We ran r2SCAN meta-GGA on niobium-site germanium (Ge$_{Nb}$) in sulvanite Cu$_3$NbTe$_4$ (on 1 of 4 sublattice sites) and found that its unit-cell parameter a is 5.965 Å, its ⟨d$_{NN}$⟩ (dopant site, 10-fold coordination) is 2.891 Å and its atomic volume change ΔΩ/Ω$_0$ is 0.126 %.
We ran DFT (PBEsol) on a (100)-cut slab of Ba$_2$SrS$_3$ (parent-cubic {110} orientation, with a thickness of about 11 Å) and found that its CBM depth below vacuum is 2.12 eV.
When a neutral vacant zirconium site (Va$_{Zr}$) (17-fold site) in Zr$_5$Sn$_3$S (P6$_3$/mcm) (36-atom supercell, referenced to the pure elements) is calculated with HSE06 hybrid DFT (remark: doubtful: it includes the strain energy of another functional's geometry), the E$_{form}$ is 2.59 eV.
We ran DFT (PBEsol) on the (110) surface plane of plutonium diantimonide (PuSb$_2$) (Cmce) (d$_{slab}$ = 6.5 Å) and found that its surface formation energy is 0.78 J m⁻².
When the (100) surface of In5P3As2 (C2) (18.8 Å film) is calculated with EV93, the ionization potential is 4.10 eV.
When lithium-site magnesium (Mg$_{Li}$) in lithium peroxide (LiO) (C2/m) (4.17% Mg-doped) is calculated with mTASK, the total spin magnetic moment of the cell is 1 μ_B and the maximum site-projected spin moment is 0.480 μ_B.
When a Pb$_2$SeTe(100) slab (I4$_1$/amd) (d$_{slab}$ = 12.6 Å) is calculated with HISS+SOC, the theoretical E$_g$ (direct) is 1.077 eV. As measured, bulk PbSe0.5Te0.5 (alloy, Fm-3m) has a band gap of 0.3 eV (300 K, optical gap).
When a neutral vacant nickel site (Va$_{Ni}$) in MgCoNi$_2$C (P4/mmm) (30-site supercell) is calculated with HSE06 hybrid DFT, the DOS within ~0.4 eV of E$_F$ is 0.289 states/eV per atom.